With r²SCAN, we obtain for orthorhombic TaNbGe [#69] a lowest optical phonon at the zone centre (negative if imaginary) of 75.70 cm⁻¹. As measured, LiAlSe2 (Pna21) has a band gap of 3.6 eV (powder, optical band gap). With HSE06, we obtain for tetragonal LiAlSe2 [#122] a computed band gap of 3.97 eV. Calculations on Cd3SnTe4 [I-42m] with r²SCAN+SOC yield a volume of 37.9 Å³/atom. With PBEsol+D3(BJ), we obtain for tetragonal CaCuTeF [#129] a volume of 17.4 Å³/atom. With DD-r²SCANH, we obtain for triclinic LuBr2Cl [#1] (lattice parameters set to InBr2Cl values) a computed band gap of 6.41 eV. Calculations on Pb2CoZnO2Se2 [P3m1] with HSE06 (remark: not the ground state; without LO-TO splitting) yield a top optical phonon of 575 cm-1. Calculations on Li3ClI2 [Imm2] (-1.5% biaxial strain in the (001) plane) with HSE12s yield a computed band gap of 5.13 eV. With GGA-PBEsol, we obtain for tetragonal ScSb2O4Cl [#123] a lowest optical phonon at the zone centre (negative if imaginary) of 71.56 cm⁻¹, a mean electronic relative permittivity of 6.669, a mean lattice thermal conductivity at 300 K of 4.946 W/(m K), a lattice thermal conductivity across the c axis at 300 K of 6.634 W/(m K), a lattice thermal conductivity along the c axis at 300 K of 1.570 W/(m K) and a mean lattice thermal conductivity at 300 K with a single isotope of each element of 4.971 W/(m K). With WC, we obtain for Mg2RuGa3 [R-3m] a volume of 16.5 Å³/atom. Calculations on orthorhombic W2InGaO8 [#44] (external pressure of 1.5 GPa) with GGA-PBEsol yield a density of states within about 0.4 eV of the Fermi level of 0.442 states/eV per atom. Experiment gives unstrained Al2O3 (θ, C2/m) a band gap of 7.4 eV. Calculations on theta-Al2O3 [#12] (+2.4% uniaxial strain parallel to [100]) with DD-PBE0 yield a computed band gap of 7.92 eV. Calculations on tetragonal Na2SrSnTe4 [#121] with HSE06 yield a computed smallest direct gap of 1.160 eV. Calculations on orthorhombic Zr3NiN [#63] with r²SCAN yield a volume of 16.1 Å³/atom. Calculations on rhombohedral Ti2SnN [#160] with GGA-PBEsol yield a bulk modulus of 160 GPa. With HSE06, we obtain for orthorhombic Ba2SrO3 [#71] (+3% strain along [010], no Poisson relaxation) a computed band gap of 3.76 eV. As measured, unstrained SiS2 (I-42d) has a volume of 21.34 Å³/atom (diffraction). With HSE06+D3, we obtain for HP1-SiS2 (+2.4% uniaxial strain parallel to [010]) a volume of 24.1 Å³/atom. Calculations on rhombohedral Ge2Sn2S3Se [#160] ([1-100]–[0001] shear strain: +2.25%) with r²SCAN (remark: doubtful: it relaxed to a cell whose proportions differ from the given one's by over 8%) yield a computed smallest direct gap of 0.265 eV. With HISS, we obtain for tetragonal Y4Hg3Zn [#123] (external pressure of 8 GPa) a volume of 22.7 Å³/atom. With rVV10, we obtain for monoclinic BiSb3Se4Te2 [#6] a shear modulus (Hill average) of 20.45 GPa, a Young's modulus (Hill average) of 51.26 GPa and a Poisson's ratio (Hill average) of 0.253. With GGA-PBEsol, we obtain for LaCO [C2/m] a computed smallest direct gap of 2.888 eV. Calculations on trigonal MgNdCo2P2 [#164] with PBEsol+DMFT (remark: 4f levels left out) yield a computed band gap of 0.00 eV. Calculations on triclinic K2In2SiGe3O12 [#1] with SevenNet-0 (machine-learned potential) yield a volume of 13.7 Å³/atom. With HSEsol, we obtain for trigonal Al6NP2As3 [#156] a computed smallest direct gap of 0.773 eV. With N12, we obtain for tetragonal BaLa2Zn3 [#123] a volume of 28.0 Å³/atom.